Task: estimate the DFT (PBEsol) result for Cd4Mg2S4TeSe (Cm).
Answer: formation enthalpy -0.8 eV per atom

Task: estimate the WC result for UCo4Sn intermetallic (F-43m).
Answer: N(E) within ~0.4 eV of EF 1.369 states/eV per atom

Task: estimate the DFT (PBEsol) result for BaSiGe (P2/c) (2 + 2 superlattice).
Answer: 589 nm reflectivity 47.61 %, refractive index n (λ = 589 nm) 3.713, optical constant k at λ = 589 nm 2.477, refractive index n (λ = 193 nm) 0.722 and optical constant k at λ = 193 nm 2.099

Q: What does DFT (r2SCAN) give for Y3Ru2Cd (P4/mmm)?
A: The density ρ is 7.397 g/cm^3, the mean NN distance is 2.981 angstrom, the a-axis lattice constant is 3.442 angstrom, the c-axis lattice parameter is 11.02 angstrom and the average distance d_avg from Cd to the 14 nearest atoms is 3.390 angstrom.

Task: estimate the rev-vdW-DF2 result for the zirconium titanium sulfide ZrTiS4 (P2/m).
Answer: formation enthalpy -1.6 eV per atom

Task: estimate the EV93 result for a nanosheet of cobalt(II) selenide.
Answer: work function φ 3.9 eV

Task: estimate the PET-OMat-S (machine-learned potential) result for V2SiGeO4 (R-3m) (1 + 1 superlattice) (remark: doubtful: it relaxed to a cell whose proportions differ from the given one's by over 8%).
Answer: Voigt–Reuss–Hill shear modulus 44.39 GPa, Young's modulus (Voigt–Reuss–Hill average) 119.1 GPa, C11 165.7 GPa, C12 104.6 GPa, C13 73.85 GPa and C33 309.2 GPa

Q: What does DFT (PBEsol) give for Fe2CoNi2Ir7 intermetallic (Cmm2) (2 + 2 superlattice)?
A: The N(E) within ~0.4 eV of EF is 1.215 states/eV per atom, the spin polarization ratio near the Fermi energy is 0.69 % and the highest spin magnetic moment among all atomic sites is 2.310 μB.

Q: What does MACE-MPA-0 (machine-learned potential) give for Cr2Ru3Rh3Zn4 intermetallic (Pmmm) (1 + 1 superlattice)?
A: The average volume per atom is 14 Å³/atom.

Q: What does DFT (r2SCAN) give for Ag2Y2SiGe (P-6m2) (1 + 1 superlattice)?
A: The average volume per atom is 21 Å³/atom.

Q: What does SevenNet-0 (machine-learned potential) give for MnB2 (P6/mmm) (remark: not the ground state)?
A: The average volume per atom is 7 Å³/atom.
Experiment gives MnB2 (P6/mmm) a volume of 7.92 Å³/atom (diffraction).

Q: What does DFT (r2SCAN) give for Ba4Pt2CuAu (R3m) (1 + 1 superlattice)?
A: The density ρ is 6.391 g/cm^3, the mean NN distance is 3.002 angstrom, the a-axis lattice constant is 4.643 angstrom, the c-axis lattice parameter is 50.11 angstrom, the average distance d_avg from Cu to the 3 nearest atoms is 2.680 angstrom and the average distance d_avg from Au to the 3 nearest atoms is 2.681 angstrom.

Task: estimate the hybrid DFT (HSE06) result for CoCuAuNi2 intermetallic (P4mm) (1 + 1 superlattice).
Answer: N(E) within ~0.4 eV of EF 0.354 states/eV per atom, spin polarization ratio near the Fermi energy -38.82 % and highest spin magnetic moment among all atomic sites 2.228 μB

Task: estimate the hybrid DFT (HSE06) result for SnAg2AsP (P2/c) (2 + 2 superlattice).
Answer: theoretical VBM–CBM gap 0.0 eV

Q: What does hybrid DFT (HSE06) give for Ti2Ni (I4/mmm)?
A: The N(E) within ~0.4 eV of EF is 0.555 states/eV per atom.

Q: What does MACE-MPA-0 (machine-learned potential) give for Ti6SnPb intermetallic (Pm-3) (1 + 1 superlattice)?
A: The Debye temperature from elastic constants is 300.5 K.

Task: estimate the WC result for Ti3Ag intermetallic (Pm-3n).
Answer: N(E) within ~0.4 eV of EF 1.301 states/eV per atom

Q: What does DFT (PBEsol) give for cadmium titanate (R3c)?
A: The average volume per atom is 11 Å³/atom.
Experiment gives CdTiO3 (Pna21) a volume of 11.03 Å³/atom (diffraction).

Q: What does hybrid DFT (HSE06) give for the barium scandium nitride BaScN3 (Pm-3m)?
A: The formation enthalpy is 0.4 eV per atom.

Task: estimate the Stillinger-Weber (force field) result for CdHgSTe (R3m).
Answer: average volume per atom 29 Å³/atom

Q: What does DFT (r2SCAN) give for YBiO4 (C2/c)?
A: The CBM effective mass is 0.36 m_e.

Q: What does DFT (r2SCAN) give for the tantalum niobium germanide TaNb2Ge2 (P4/mbm)?
A: The formation enthalpy is -0.5 eV per atom.

Q: What does DFT (LDA) give for the tantalum titanium silicide TaTiSi2 (Pmc21) (2 + 2 superlattice)?
A: The N(E) within ~0.4 eV of EF is 0.521 states/eV per atom.

Q: What does DFT (r2SCAN) give for MgCu2SnSe4 (P-42m)?
A: The formation enthalpy is -0.6 eV per atom.